crystal  space group  system  experiment  functional  calculated bandgap [eV]
yellow indium triiodide  -  -1.5% biaxial strain in the (001) plane  InI3 (P21/c): optical gap 2.71 eV (from a Tauc plot for indirect transitions, at an unstated temperature, by diffuse reflectance, on a powder)  r²SCAN+D3(BJ)  2.54
ordered Al0.25In0.75N  Cm  -  -  DFT-PBE  0.32
ordered Ge0.25Si0.75  P2_1/m  at 4.5 GPa  -  HSE03  0.62
Cr1 N2 Zr1  P4/mmm  -  -  DFT-HSE06  0.00
cubic perovskite CsCdF3  Pm-3m  -  -  PBE0@PBE  6.16
HfTiO4  I-4m2  -  HfTiO4 (orthorhombic, Pbcn): optical gap 3.42 eV (film, as deposited, indirect allowed transition, XPS Hf:Ti 0.48:0.52, optical absorption)  DFT-HSE06  3.72
ordered Zr0.5Hf0.5O2  P-4m2  +1% biaxial strain in the (001) plane  -  RPBE  4.09
zinc monoselenide (ZnSe)  P4/nmm  +3% biaxial strain in the (001) plane, other dimensions held  unstrained ZnSe (cubic, F-43m): band gap 2.8 eV  HSE06+D3(BJ)  2.31
As1 Mg3 P1  Cmme  -  -  DFT-HSE06  1.17
HfZr3Si4  Pmma  on the lattice of HfTi3Si4  -  DFT (LDA)  0.00
LaRu4P12  Im-3  +1% uniaxial strain along [001]  unstrained LaRu4P12 (filled skutterudite, Im-3): band gap 0 eV (a metal, no gap)  WC  0.00
Al1 Mg1 O5 P1  P2_1/c  -  -  DFT-HSE06  6.97
ordered CdSe0.5S0.5  P-4m2  +2% uniaxial strain along [100]  -  PBE0@PBE  2.32
ordered LiTa0.5Nb0.5O3  R-3  -  -  DFT-r2SCAN  3.32
cubic lead titanium oxide  Pm-3m  started as Pmmm  -  HSEsol  2.68
wurtzite zinc monoxide  P6_3mc  at 20 GPa  ZnO (P63mc) at ambient pressure: band gap 3.2 eV (bulk)  GW (G₀W₀@LDA)  2.62
O6 Si2 Zr1  C222  +3% biaxial strain in the (001) plane  -  DFT-PBE  4.93
Be1 C1 O1 Si1  Amm2  -  -  HSE06@PBE  1.78
indium trifluoride (InF3)  R-3c  -  band gap 8.2 eV  AM05  4.17
Co2NiSi6  I4/mmm  -  -  DFT-r2SCAN  0.00
strontium titanium oxide (SrTiO3)  P4mm  -  SrTiO3 (Pm-3m): band gap 3.2 eV (298 K)  GW (G₀W₀@PBE)  3.37
ordered Si0.5Ge0.5  P-6m2  -  Si0.5Ge0.5 (alloy, amorphous): optical gap 1.45 eV (film, hydrogenated a-Si,Ge:H, about 50 at.% Ge, glow discharge, Tauc plot)  HSE06@PBE  0.88
ordered Hf0.75Ti0.25O2  Amm2  -  -  SCAN  3.21
cubic CaTiO3  Pm-3m  -  CaTiO3 (Pnma): band gap 3.4 eV (ceramic, approximate)  PW91  1.93
ordered Ga0.5Al0.5Sb  Cm  +3% uniaxial strain along [010]  -  DFT-r2SCAN  0.67
yttrium(III) oxide (Y2O3)  P-3m1  on the lattice of La2O3  unstrained Y2O3 (cubic, Ia-3): band gap 5.6 eV  GW (G₀W₀@PBE)  4.44
Bi5 Sb1 Se6  P3m1  +2.25% shear strain between [1-100] and [0001]  -  r²SCAN+D4  0.00
BeZnSeTe  P3m1  +1.5% biaxial strain in the (0001) plane  -  PBE0@PBE  2.68
tantalum(V) oxide (Ta2O5)  Pmmn  +1% biaxial strain in the (100) plane  unstrained Ta2O5 (Amm2): band gap 4.0 eV (powder, diffuse reflectance)  WC  2.23
S1 Se2 Sn3  P-3m1  -  -  DFT (LDA)  0.00
germanium(II) sulfide (GeS)  -  free-standing 2D crystal, -2.4% biaxial strain in its plane  -  revPBE  1.82
Li2 O6 Os1 Ta1  R3  -1.2% biaxial strain in the (0001) plane  -  DFT-PBE  0.00